DFT results

Formula & Symmetry & Method & Result & expt. \\
\hline
CaLaAl3O7 & P21 & HSE06 & computed lowest direct bandgap 6.17 eV; computed E_g^SOC 6.00 eV & - \\
Li4Ga3Si3O12Br & P-43n & HSE06 & computed lowest direct bandgap 5.62 eV; computed E_g^SOC 5.48 eV; computed minimum direct band gap with spin-orbit coupling 5.48 eV & - \\
C8H14Cl2Cu2N4S2 & P21/c & HSE06 & computed lowest direct bandgap 2.59 eV; computed E_g^SOC 2.57 eV & - \\
C14H12O2S2 & P-1 & r2SCAN+rVV10 & computed lowest direct bandgap 3.37 eV & - \\
ZrVBr6 & P-31m & HSE06 & computed lowest direct bandgap 2.48 eV & - \\
AsNa₃Se₃ & P2₁3, no. 198 & HSE06 & computed lowest direct bandgap 2.89 eV; computed E_g^SOC 2.76 eV & - \\
IrO₆PuSr & P3̄1c, no. 163 & HSE06 & computed lowest direct bandgap 1.47 eV & - \\
Cs₂LuP₂S₇ & C2, no. 5 & HSE06 & computed lowest direct bandgap 3.35 eV; computed E_g^SOC 3.32 eV & - \\
Cs₄O₄Rh & I4/m, no. 87 & HSE06 & computed lowest direct bandgap 2.60 eV & - \\
As₂BiO₈Tl₃ & P3̄m1, no. 164 & HSE06 & computed lowest direct bandgap 4.07 eV; computed E_g^SOC 3.23 eV; computed minimum direct band gap with spin-orbit coupling 3.70 eV & - \\
BiNa₃ & P3̄c1, no. 165 & HSE06 & computed lowest direct bandgap 0.23 eV; computed E_g^SOC 0.00 eV & BiNa3 (6-layer polytype, P63/mmc): band gap 0.07 eV (film, 4 layers, 4.5 K, scanning tunnelling spectroscopy); BiNa3 (monolayer (single triple layer), (001) oriented, P63/mmc): band gap 0.44 eV (monolayer, film, 5 K, scanning tunnelling spectroscopy) \\
CrK₂N₄W & P1, no. 1 & HSE06 & computed lowest direct bandgap 1.88 eV; computed E_g^SOC 1.55 eV & - \\